First-principles data

## Rb2InAsBr6 (R-3)
DFT-PBEsol results
volume: 34.2 Å³/atom

## Sr₂LuRuO₆ (P4/mmm)
DFT-PBEsol results
remark: not the ground state
volume: 13.5 Å³/atom
experimental value: Sr2LuRuO6 (P21/c): volume = 13.36 Å³/atom (diffraction)

## Nb₃Mo₁₃ (Amm2), -2.4% (001) biaxial strain
r²SCAN+D3(BJ) results
volume: 15.4 Å³/atom

## Sn₄Cd₄SeSTe₆ (P1̄)
DFT-PBEsol results
volume: 27.4 Å³/atom

## Ba₂Lu₂O₅ (P4/mmm)
DFT-PBEsol results
volume: 16.8 Å³/atom

## Ba₂CuAgSb₂ (P6̄m2)
N12 results
volume: 29.5 Å³/atom

## GaB₂Sb₃ (Imm2)
hybrid DFT (HSE06) results
volume: 21.1 Å³/atom

## Pb₂In₂S₃Po₂ (P3̄m1), +2.4% (0001) biaxial strain
r²SCAN+rVV10 results
volume: 29.0 Å³/atom

## Pt3FePdNi3 (P4mm)
DFT-PBEsol results
volume: 12.9 Å³/atom

## TeOBr₄ (I4/m)
rev-vdW-DF2 results
volume: 26.8 Å³/atom

## C₁₈H₁₀Br₂N₂O₄ (P2₁/c), 2 GPa
PET-MAD-S 1.6+D3(BJ) (machine-learned potential) results
volume: 9.9 Å³/atom
experimental value: C18H10Br2N2O4 (P21/c) at ambient pressure: volume = 11.16 Å³/atom (300 K, diffraction)

## Au₃Sb (Pm3̄m)
hybrid DFT (HSE06) results
volume: 19.4 Å³/atom

## CdZn₂SeTe₂ (P3m1)
DFT (r2SCAN) results
volume: 28.5 Å³/atom

## Mg₂NiAg (Fm3̄m)
DFT-PBEsol results
volume: 15.7 Å³/atom

## In₄AlP₄Sb (R3m), under uniaxial strain of -0.5% in the [0001] direction
DFT-PBEsol results
volume: 25.9 Å³/atom

## BaIrF₆ (R3̄m)
SevenNet-0 (machine-learned potential) results
volume: 15.6 Å³/atom
experimental value: BaIrF6 (R-3): volume = 14.38 Å³/atom (293 K, diffraction)